Calculated properties

Zr4Co7Ga in Amm2 by r2SCAN (remark: the magnetic order is undecided) → largest local moment 1.67 μ_B, saturation magnetic polarisation Js 0.00 T, magnitude of the spin polarisation of the Fermi-level density of states 0.00 %, magnetic energy difference ΔE = E_other − EFM (lowest-energy other order) -2 meV per magnetic atom
Ba3AlN3 (barium aluminum nitride) in P2_1/c by r²SCANh → calculated electronic band gap 2.13 eV
As1 Fe2 Ge1 in P2_1/c by r2SCAN → largest local moment 2.14 μ_B, saturation magnetic polarisation Js 0.00 T, magnitude of the spin polarisation of the Fermi-level density of states 0.00 %, magnetic energy difference ΔE = E_other − EFM (lowest-energy other order) -58 meV per magnetic atom
ZrMnSi (zirconium manganese silicide) in P-62m by r2SCAN → largest local moment 3.25 μ_B, saturation magnetic polarisation Js 0.64 T, magnitude of the spin polarisation of the Fermi-level density of states 45 %, magnetic energy difference ΔE = E_other − EFM (lowest-energy other order) 89 meV per magnetic atom
Ba3SnSi2O8 in P-3m1 by r2SCAN → density 5.32 g cm⁻³, cohesive energy (E_coh) 5.80 eV atom⁻¹
Cs2 F5 O1 Sb1 in Cm by r²SCAN+rVV10 → total magnetic moment per atom 0.00 μB per atom
ordered Mg0.5Cd0.5As2 in P222_1 by r2SCAN → bulk modulus 44 GPa
C18 Ge1 Si17 in Cm, (010) facet by r²SCAN+rVV10 → electron affinity (semilocal DFT) 3.38 eV, semilocal ionization energy 6.02 eV
Hf3P2S2 in Cmmm by PBEsol → total magnetic moment per atom 0.00 μB per atom
KAg3Zn2Cl8 in P-43m by r²SCAN+U, scaled to measurement → r²SCAN+U emission energy Eem of Mn²⁺ 2.49 eV
Mn-Fe-Co compound MnFe3Co4 in R-3m by r²SCAN, from the Fermi surface → mean free-carrier plasma frequency ωpl 5.21 eV
KCuO (potassium copper oxide) in I4/mmm by HSE06 → formation energy from the elements -1.02 eV atom⁻¹
As1 F12 Ga1 Mn1 in P1 by r²SCAN+U+rVV10 → bulk modulus 25 GPa
ZrSiS4 in C2/m by HSE06 → calculated minimum direct energy gap 2.10 eV
Sc2Ti3C4 (scandium titanium carbide) in C2/m by r2SCAN (remark: the magnetic order is undecided) → largest local moment 0.03 μ_B, saturation magnetic polarisation Js 0.04 T, magnitude of the spin polarisation of the Fermi-level density of states 48 %
Be2TeSe in Pca21 by r²SCAN+rVV10 → bulk modulus 70 GPa
S2 Sr3 Te1 in C2/m by r²SCAN+rVV10 → formation energy from the elements -2.29 eV atom⁻¹
ThTc3B2 (thorium technetium boride) in P6/mmm, (10-10) facet by r2SCAN → γ_surf 2.18 J/m^2
Pd-Cu-Be compound PdCu2Be6 in I4_1/amd by r²SCAN+rVV10 → atomic volume 9.2 Å³/atom
Mn-Fe-Pt compound Mn2FePt5 in P4/mmm, (001) facet by r2SCAN → γ_surf 1.95 J/m^2
Co2 Cs1 Na1 P4 S4 Zr6 in R-3m by r2SCAN → density 5.22 g cm⁻³, ΔE vs. competing phases 1 meV per atom, cohesive energy (E_coh) 5.44 eV atom⁻¹, D(EF) 0.23 per eV per atom
La2 Mg1 Se1 Te3 in Pnma by r2SCAN → rigidity modulus 13 GPa, modulus of elasticity 35 GPa
CeIr3B (cerium iridium boride) in Cm, (001) facet by r2SCAN (remark: on the Ir side of (001), next to Ce and Ir) → adsorption energy ΔE_ads of N2 dissociated into neighboring fragments, calculated with r2SCAN 1.93 eV
Li2 O6 Sn1 Te1 in R3 by r²SCAN+rVV10 → atomic volume 10.2 Å³/atom; vs experiment: Li2 O6 Sn1 Te1 (Pnn2): volume 10.89 Å³/atom (diffraction)